Formula & Space group & System & Method & Remark & Volume per atom [Å3/atom] & experiment \\
\hline
tetragonal SrLa$_2$Hg$_3$ & P4/mmm, No. 123 & - & r²SCAN & - & 30.3 & - \\
α-VIr & Cmmm & +2.4% uniaxial strain along [010] & GGA-PBEsol & - & 13.5 & unstrained VIr (Cmmm): volume = 13.67 Å³/atom (diffraction) \\
tetragonal Zr$_2$CuH$_2$ & I4/mmm, No. 139 & - & HISS & doubtful: it relaxed to a cell whose proportions differ from the given one's by over 8% & 12.4 & - \\
orthorhombic Nb$_2$CN & Amm2, No. 38 & - & HSE06 & - & 11.6 & - \\
FePTe & P21/c & - & MS0 & - & 16.4 & - \\
K3H2F & Immm & at 3 GPa & SevenNet-l3i5 (machine-learned potential) & - & 19.5 & - \\
tetragonal Ni$_3$InAl$_2$ & P4/mmm, No. 123 & - & PET-OMat-S (machine-learned potential) & - & 13.2 & - \\
TaNbN2 & Pmc21 & - & OFR2 & - & 12.8 & - \\
tetragonal Mg$_2$SeTe & I-42d, No. 122 & P = 3 GPa & PET-MAD-S 1.6 (machine-learned potential) & - & 28.0 & - \\
monoclinic C$_2$H$_2$O$_4$ & P2$_1$/c, No. 14 & P = 2 GPa & rVV10 & - & 8.6 & C2H2O4 (P21/c) at ambient pressure: volume = 9.65 Å³/atom (192 K, diffraction) \\
ScNiAl2 & Cmcm & - & r²SCAN & - & 15.8 & - \\
orthorhombic Ti$_3$Se & Cmcm, No. 63 & - & GGA-PBEsol & - & 15.8 & - \\
GaAl2NP2 & Imm2 & at 6 GPa & PBEsol+D3(BJ) & - & 15.7 & - \\
tetragonal NiPtAl$_2$ & P4/mmm, No. 123 & +0.8% [001] uniaxial strain & rVV10 & - & 13.8 & - \\
hexagonal TiCoSi & P-62m, No. 189 & -1.2% [11-20] uniaxial strain & OFR2 & - & 12.5 & - \\
AlBAsSb & Pmm2 & +3% uniaxial strain along [001] & GGA-PBEsol & - & 20.7 & - \\